Within r2SCAN+rVV10, BiMnCa2O6 (C2/m, monoclinic) (remark: not the ground state) is found to have a net magnetization of 0.3 μB per atom.
The (110) facet of Al3NiMn2 (P4/mmm, tetragonal) (7.8 Å film) was studied in WC, where its net magnetization equals 1.0 μB per atom.
Within WC, the (11-20) facet of Ni2CoRu (P-6m2, hexagonal) (7.6 Å film) is found to have a net magnetization of 0.8 μB per atom.
Within r2SCAN+SOC, CoMoTi2 (P4/mmm, tetragonal) is found to have a net magnetization of 0.1 μB per atom.
The (001) facet of Ni5Co (P2/m, monoclinic) (18.0 Å film) was studied in vdW-DF-cx, where its net magnetization equals 0.8 μB per atom.
Within DFT-HSE06, the (100) facet of perovskite RuYO3 (5.8 Å film) is found to have a net magnetization of 0.2 μB per atom.
Within DFT-r2SCAN, the (11-20) facet of Cu2Ni7 (P-31m, trigonal) (8.5 Å film) is found to have a net magnetization of 0.5 μB per atom.
The (100) surface of Fe5Rh (C2/m) (8.6 Å film) was studied in DFT-PBEsol, where its net magnetization equals 2.4 μB per atom.
Within DFT-r2SCAN, the (11-20) facet of IrMn2N (P-6m2, hexagonal) (4.0 Å film) (remark: doubtful: the cells may be in different spin or electronic states, so their differences needn't come from the stated change) is found to have a net magnetization of 1.8 μB per atom.
The (100) facet of Ni4GdAs2 (P42/mnm, tetragonal) (7.2 Å film) was studied in BEEF-vdW, where its net magnetization equals 1.1 μB per atom.
Within DFT-HSE06, the (110) facet of Cu3CoSc4 (P4/mmm, tetragonal) (11.2 Å film) is found to have a net magnetization of 0.1 μB per atom.
Within PBEsol+SOC, the (0001) facet of hexagonal Pt3U (5.0 Å film) (remark: doubtful) is found to have a net magnetization of 0.3 μB per atom.
The (101) surface of MnRh2Al3 (P4/mmm) (11.2 Å film) was studied in BLYP, where its net magnetization equals 0.3 μB per atom.
Within DFT-HSE06, the (110) facet of CuNi3Fe2 (P4/mmm, tetragonal) (3.5 Å film) is found to have a net magnetization of 1.5 μB per atom.
The (11-20) surface of Co3NiCu3 (R3m) (4.9 Å film) was studied in DFT-r2SCAN, where its net magnetization equals 0.9 μB per atom.
The (100) facet of TcCoSr2O6 (I4/m, tetragonal) (5.5 Å film) was studied in HISS (remark: not the ground state), where its net magnetization equals 0.2 μB per atom.
The (10-10) facet of Al3PtTi2 (P63/mmc, hexagonal) (4.5 Å film) was studied in DFT-r2SCAN, where its net magnetization equals 0.4 μB per atom.
The (110) facet of Fe5O8 (C2/m, monoclinic) (4.8 Å film) was studied in DFT-HSE06, where its net magnetization equals 1.7 μB per atom.
MnFe2Ge (F-43m) was studied in DFT-HSE06, where its net magnetization equals 2.2 μB per atom. Measurements on MnFe2Ge (hexagonal DO19, P63/mmc) find a saturation moment per atom of 1.212 μB (5 K, vibrating sample magnetometry).
GdScGe (I4/mmm) was studied in PBEsol+SOC, where its net magnetization equals 2.6 μB per atom. When it is measured, the net moment is 2.37 μB/atom (from the magnetisation at 70 kOe).
The (110) facet of FeLiSi2O6 pyroxene (C2/c, monoclinic) (12.6 Å film) was studied in r2SCAN+rVV10 (remark: not the ground state), where its net magnetization equals 0.5 μB per atom.
Within DFT-r2SCAN, RhCoLa2O6 (R-3, rhombohedral) is found to have a net magnetization of 0.4 μB per atom.
CaCoO (P42/mmc) was studied in DFT-PBEsol, where its net magnetization equals 0.3 μB per atom.
Within optPBE-vdW, the (11-20) facet of NiPtBa2 (R3m, rhombohedral) (6.5 Å film) is found to have a net magnetization of 0.1 μB per atom.
Within DFT-r2SCAN, the (100) surface of K2CuVSe4 (Fddd) (6.9 Å film) (remark: doubtful: the run may have ended in a false, metastable or unconverged electronic or spin state) is found to have a net magnetization of 0.2 μB per atom.
The (100) facet of Co3Ta (I4/mmm, tetragonal) (5.4 Å film) was studied in BEEF-vdW, where its net magnetization equals 0.7 μB per atom.
Within DFT-r2SCAN, the (001) facet of CoRh (I41/amd, tetragonal) (12.9 Å film) is found to have a net magnetization of 1.6 μB per atom.
Within HISS, beta-U2N3 is found to have a net magnetization of 0.6 μB per atom.
Within DFT-r2SCAN, the (100) surface of Sr2NiO3Cl (P4/nmm) (9.5 Å film) is found to have a net magnetization of 0.1 μB per atom.
Within DFT-r2SCAN, HfMnSb2 (P-3m1, trigonal) is found to have a net magnetization of 1.0 μB per atom.
Within r2SCAN+rVV10, the (110) surface of Pt2Ni3 (I4/mmm) (7.6 Å film) (remark: doubtful) is found to have a net magnetization of 0.6 μB per atom.
K2Pd2CoS4 (Fmmm) was studied in DFT (LDA), where its net magnetization equals 0.1 μB per atom.